Computed values

Calculations on monoclinic Sn3Pb3S2Se4 (space group #5) (biaxially strained by +1% in the (010) plane) with DFT-PBEsol yield a volume of 26.7 A^3/atom.
With DFT-PBEsol, we obtain for L12 Cu3Al (space group Pm-3m) a volume of 11.9 A^3/atom.
Calculations on tetragonal CsRbCa2AsSb (space group #99) with DFT-PBEsol yield a volume of 37.8 A^3/atom.
With PET-OMAD-S (machine-learned potential), we obtain for tetragonal SnGeSi6 (space group #111) (biaxially strained by -1.2% in the (001) plane) a volume of 21.6 A^3/atom.
With DFT (LDA), we obtain for triclinic Ge3Se4O2 (space group #1) (biaxially strained by -2.4% in the (010) plane) a volume of 21.4 A^3/atom.
Calculations on NiPt5Cu4Ga2 (space group C2/m) (at 12 GPa) with MACE-MPA-0 (machine-learned potential) yield a volume of 13.0 A^3/atom.
With DFT-PBEsol, we obtain for cubic V6IrCo (space group #200) a volume of 12.7 A^3/atom.
With DFT-r2SCAN, we obtain for Fe6Pt4NiPd (space group I4/mmm) a volume of 13.5 A^3/atom.
Calculations on tetragonal Sr2MnO2Cl2 (space group #139) (+0.8% [001] uniaxial strain) with PET-OMat-S (machine-learned potential) yield a volume of 19.5 A^3/atom.
In the lab, unstrained KLaS2 (R-3m) shows a volume of 28.79 Å³/atom (300 K, diffraction). With DFT-PBEsol, we obtain for rhombohedral KLaS2 (space group #166) (-3% [1-100] uniaxial strain) a volume of 27.8 A^3/atom.
Calculations on monoclinic Al8P3As4Sb (space group #6) with PET-OMat-S+D3(BJ) (machine-learned potential) yield a volume of 22.5 A^3/atom.
Experimentally, unstrained CoPt (P4/mmm) has a volume of 13.34 Å³/atom (diffraction). With TM, we obtain for fct CoPt (-2% [001] uniaxial strain) a volume of 13.0 A^3/atom.